First-principles data

| crystal | space group | method | remark | volume [Å^3/atom] | experiment |
|---|---|---|---|---|---|
| ordered Ga$_{0.5}$Al$_{0.5}$P | #8 | r2SCAN+D3(BJ) | - | 20.2 | - |
| Hg2PI | R3m | PBE+D3(BJ) | - | 31.9 | - |
| B1 lithium hydride | - | PET-OMat-S (machine-learned potential) | - | 8.0 | volume 8.45 Å³/atom (diffraction) |
| ordered Sn$_{0.5}$Ge$_{0.5}$O$_2$ | #113 | rigid-ion Morse (force field) | - | 10.6 | - |
| hexagonal cadmium selenide | - | PBE | - | 29.8 | volume 28.05 Å³/atom (diffraction) |
| NbMoS$_3$ | #11 | r²SCAN | - | 17.4 | - |
| Si3H | P-3m1 | LDA | - | 17.2 | - |
| CsRbSnI$_2$Br$_4$ | #119 | LDA | - | 34.8 | - |
| La$_4$Ru$_2$MnFeSi$_4$ | #121 | PBE | - | 21.1 | - |
| Ga$_4$Sc$_3$AlO$_{12}$ | #1 | PBEsol | - | 11.3 | - |
| L12-ordered AgAu$_3$ | - | r²SCAN | - | 17.4 | - |
| gallium germanium telluride | #166 | MACE-MPA-0+D3(BJ) (machine-learned potential) | - | 27.4 | - |
| HfGeZrTiO8 | Pm | MACE-MPA-0 (machine-learned potential) | - | 11.6 | - |
| In2Ga2AlAs5 | R3m | PBEsol | - | 24.8 | - |
| CoNi$_2$Al$_3$ | #123 | PET-OMAD-S (machine-learned potential) | - | 11.6 | - |
| rhombohedral antimony | - | PET-OMAD-S (machine-learned potential) | - | 29.8 | volume 29.96 Å³/atom (4 K, diffraction) |
| B2 NiAl | Pm-3m | PBE | - | 12.1 | volume 11.96 Å³/atom (diffraction) |
| VCr | #221 | r²SCAN | - | 12.1 | - |
| ordered GaAlSe$_{2.5}$S$_{0.5}$ | #8 | PBEsol | - | 21.5 | - |
| Cd3Zn2S2Se3 | Cm | PBE | - | 25.6 | - |
| SnSi$_2$CGe$_2$ | #44 | LDA | - | 18.6 | - |
| B3 zinc oxide | - | WC | - | 11.8 | ZnO (P63mc): volume 11.90 Å³/atom (293 K, diffraction) |
| Li4Mg2Ag8ZnCd | P2/m | PBE | - | 17.2 | - |
| Zn$_3$S$_2$Se | #156 | PBE+D3 | - | 20.6 | - |
| platinum disulfide | #164 | optB88-vdW | doubtful: it relaxed to a cell whose proportions differ from the given one's by over 8% | 18.9 | volume 18.26 Å³/atom (diffraction) |
| cesium telluride | #62 | PET-MAD-S 1.6 (machine-learned potential) | - | 52.5 | - |
| ordered WS$_{0.5}$Se$_{1.5}$ | #26 | PBE+D3(BJ) | - | 19.3 | - |
| ilmenite CdSnO3 | R-3 | MACE-MPA-0 (machine-learned potential) | - | 13.5 | - |
| InSb3Te6 | Cm | PET-OMat-S+D3(BJ) (machine-learned potential) | doubtful | 31.0 | - |
| TiVO4 | I-4m2 | MACE-MPA-0 (machine-learned potential) | - | 11.6 | - |
| TaMoN | P4/nmm | PBE | - | 12.5 | volume 12.34 Å³/atom (diffraction) |
| TaSi | #65 | PBE | - | 15.8 | - |